Computed values

compound; space group; case; functional; remark; electron affinity [eV]; lab value
GaInSSe; R3m; two-dimensional structure, 2 layers; rSCAN; doubtful; 4.6; -
Br2CuLi (100); Pmn21; 6.0 Å film; LDA; -; 2.7; -
AlAs; -; film with its surfaces parallel to the (110) planes, about 12 Å thick, with P for the outermost As; r²SCAN; -; 4.3; -
CdGeN2 (11-20); P3m1; 4.9 Å film; GGA-PBEsol; -; 5.1; -
diamond-cubic Ge; Fd-3m; (001) surface, 4.3 Å film, hydrogen-capped; HSE; -; 3.0; -
AlAsGaN (11-20); R3m; 7.0 Å film; LDA; -; 4.3; -
Al3AsP2 (11-20); P3m1; 5.9 Å film; GGA-PBE; -; 5.1; -
Mg2ZnO3; P-3m1; (11-20) surface, 9.0 Å film; PBE+U; -; 3.2; -
BrClN2Zr2; R3m; two-dimensional structure, 1 layer; HSE; doubtful; 4.2; -
LaSbTe; P4/nmm; (100) surface, 4.4 Å film; GGA-PBE; -; 4.7; -
Ge5S4Se4Sn3; Pm; two-dimensional structure, 1 layer; PBE0@PBE; doubtful; 3.5; -
1T-Se2Sn; P-3m1; two-dimensional structure, 1 layer; vdW-DF-cx; -; 5.3; Se2Sn (P-3m1): electron affinity = 5.18 eV (n-type)
GeS2Se2Sn; Pm; two-dimensional structure, 1 layer; r2SCAN+rVV10; doubtful; 5.5; -
Ca2SnO4; Pbam; (010) surface, 14.5 Å film; PBE+D3(BJ); -; 2.5; -
BrIn2P (100); Pmn21; 4.1 Å film; HSE06@PBE; -; 4.1; -
Sb2Te3; R-3m; two-dimensional structure, 1 layer; LAK; -; 3.9; -
rock salt MgSe (001); -; 13.6 Å film; GGA-PBE; -; 3.7; -
orthorhombic GeSe; -; two-dimensional structure, 3 layers; rev-vdW-DF2; -; 3.8; GeSe (Pnma): electron affinity = 4.27 eV (ionisation energy less the band gap)
Ga3As2Sb; Imm2; (010) surface, 6.3 Å film; HSE06+D3(BJ); -; 4.3; -
GaAlN2; P3m1; (11-20) surface, 9.4 Å film; LDA; -; 3.8; -
O4SiSn (100); I-4; 8.0 Å film; HSE; -; 4.9; -
Pb3S2Se (10-10); P-3m1; 14.6 Å film; GGA-PBEsol; -; 4.1; -
alpha-quartz SiO2; P3221; (0001) surface, 7.3 Å film; r2SCAN+D4; -; 4.4; SiO2 (phase not stated): electron affinity = 0.9 eV
BrLi; -; film with its surfaces parallel to the (001) planes, about 14 Å thick, with Cu for the outermost Li; GGA-PBEsol; -; 4.1; -